Computed values

[DFT-PBEsol] ZrMoN2 (space group #123): atomic volume = 11 Å³/atom
[PBEsol+D3(BJ)] Cd2AsCl (space group #156) (remark: doubtful: it relaxed to a cell whose proportions differ from the given one's by over 8%): atomic volume = 27 Å³/atom
[DFT-PBEsol] In3Ga2AlSb6 (space group #5): atomic volume = 32 Å³/atom
[DFT-PBE] Mg2CdZnO4 (space group #160), at 4.5 GPa: atomic volume = 10 Å³/atom
[DFT-PBEsol] RuPt3Ni4Si8 (space group #6): atomic volume = 13 Å³/atom
[PET-OMat-S (machine-learned potential)] NbP (niobium phosphide) (space group #109), -2.4% biaxial strain in the (100) plane: atomic volume = 16 Å³/atom
[PET-OMat-S (machine-learned potential)] V2Ir3Cu3 (space group #115), at 5 GPa: atomic volume = 13 Å³/atom
[SevenNet-0 (machine-learned potential)] Hf2Ag (space group #139): atomic volume = 21 Å³/atom
[PET-MAD-S 1.6 (machine-learned potential)] In4Ga3P7 (space group #160): atomic volume = 23 Å³/atom
[rev-vdW-DF2] Mo3ReS8 (space group #44), -1.5% uniaxial strain along [100]: atomic volume = 18 Å³/atom
[DFT-PBEsol] AgNbO3 (silver niobate) (space group #161): atomic volume = 12 Å³/atom [expt.: AgNbO3 (Pbcm): volume 12.15 Å³/atom (292 K, diffraction)]
[MACE-MPA-0 (machine-learned potential)] Zr2Ti2CN3 (space group #166): atomic volume = 11 Å³/atom
[GFN1-xTB (tight binding)] wurtzite BeTe (space group P63mc): atomic volume = 21 Å³/atom
[SevenNet-0 (machine-learned potential)] Li4CaCdGe2 (space group R-3m), -2% biaxial strain in the (0001) plane: atomic volume = 18 Å³/atom
[PET-OMat-S (machine-learned potential)] Cs2AuTlI6 (space group #123): atomic volume = 46 Å³/atom
[DFT-PBEsol] Ge2Sb2Te5 (GST) (space group #8), +2.4% uniaxial strain along [001]: atomic volume = 30 Å³/atom
[PET-OMat-S (machine-learned potential)] Au7Ag3Sn2Bi3 (space group #156): atomic volume = 24 Å³/atom
[SevenNet-l3i5 (machine-learned potential)] AgCu3O2 (space group #166) (remark: doubtful: it relaxed to a cell whose proportions differ from the given one's by over 8%): atomic volume = 14 Å³/atom
[PW91] B2 ScRu (space group Pm-3m), +3% uniaxial strain along [110]: atomic volume = 17 Å³/atom [expt.: unstrained ScRu (Pm-3m): volume 16.43 Å³/atom (diffraction)]
[DFT-PBEsol] Ba2ZrTiO6 (space group P4mm): atomic volume = 14 Å³/atom
[DFT-PBE] RuCoNi2 (space group #9), -1.2% uniaxial strain along [100]: atomic volume = 12 Å³/atom
[PW91] B2 CoGa (space group #221): atomic volume = 12 Å³/atom [expt.: volume 11.98 Å³/atom (diffraction)]
[PET-OMAD-S (machine-learned potential)] Li2GeMoO6 (space group R-3), at 6 GPa: atomic volume = 9 Å³/atom
[DFT-r2SCAN] CoAl (cobalt aluminide) (space group #198): atomic volume = 12 Å³/atom